First-principles data

* trigonal Ca$_{3}$SnI$_{8}$ (space group P3m1, trigonal): HSE06@PBE calculated band gap E$_{g}$ 2.7 eV
* tetragonal In$_{2}$TaNb$_{3}$Ge$_{4}$Sb$_{2}$ (space group I4mm, tetragonal): WC cell volume per atom 19 Å³/atom
* L11 NiCu: GGA-PBE unit-cell parameter a 2.515 Å, lattice parameter c 12.41 Å, mass density 8.956 g cm⁻³, mean nearest-neighbour distance 2.515 Å
* rhombohedral Ag$_{2}$TaNbO$_{6}$ (space group R3, rhombohedral), at the lattice parameters of Na$_{2}$TaNbO$_{6}$: HSE06@PBE calculated direct band gap 3.742 eV
* HfZrTa2Si4 (space group Pmmm): PET-MAD-S 1.6 (machine-learned potential) (remark: without LO-TO splitting) highest Γ-point phonon frequency 371 cm^-1
* monoclinic YScTa$_{2}$O$_{8}$ (space group P2, monoclinic), biaxial ε$_{∥}$ = -0.75%, (010) plane: GGA-PBEsol strain energy 1.476 meV per atom, avg. in-plane stress (+ = tension) -2.473 GPa
* rhombohedral Ti$_{2}$NbTa$_{2}$C$_{5}$ (space group R3m, rhombohedral), -3% axial strain in the [1-100] direction: LAK DOS near E$_{F}$ (about ±0.2 eV) 0.260 states/eV per atom
* orthorhombic TiV$_{2}$NbO$_{8}$ (space group Cmmm, orthorhombic), biaxial ε$_{∥}$ = -1.5%, (001) plane: GGA-PBEsol longest V–neighbour distance in the first coordination sphere 1.974 Å, lattice strain perpendicular to the (001) planes 1.136 %
* rhombohedral Sr$_{3}$IrCrO$_{6}$ (space group R-3c, rhombohedral): PBE+U unit-cell parameter a 9.622 Å, lattice parameter c 11.37 Å
* monoclinic Hg$_{2}$Si$_{2}$S$_{3}$Te$_{3}$ (space group C2/m, monoclinic): LDA (remark: doubtful) DOS near E$_{F}$ (about ±0.2 eV) 0.350 states/eV per atom
* rhombohedral SnGeSeTe (space group R3m, rhombohedral): optB88-vdW frequency of the lowest Γ-point optical mode (negative values denote imaginary frequencies) 56.83 cm^-1
* hexagonal AgAu$_{4}$Al (space group P-6m2, hexagonal): revTPSS (remark: doubtful: it includes the strain energy of another functional's geometry) formation energy per atom -0.1 eV atom⁻¹
* rhombohedral ordered Sc$_{0.5}$Ga$_{0.5}$N (space group R-3m, rhombohedral): HSEsol+SOC calculated band gap E$_{g}$ 2.6 eV
* GeSn2S3Se3 (space group Cm): r²SCAN+rVV10 cell volume per atom 24 Å³/atom
* rutile WO2 (space group P42/mnm): revPBE cell volume per atom 11 Å³/atom [experiment: WO2 (P21/c): volume 11.09 Å³/atom (diffraction)]
* trigonal In$_{2}$SSe$_{2}$ (space group P3m1, trigonal), under 1.5 GPa: PBE+D4 cell volume per atom 24 Å³/atom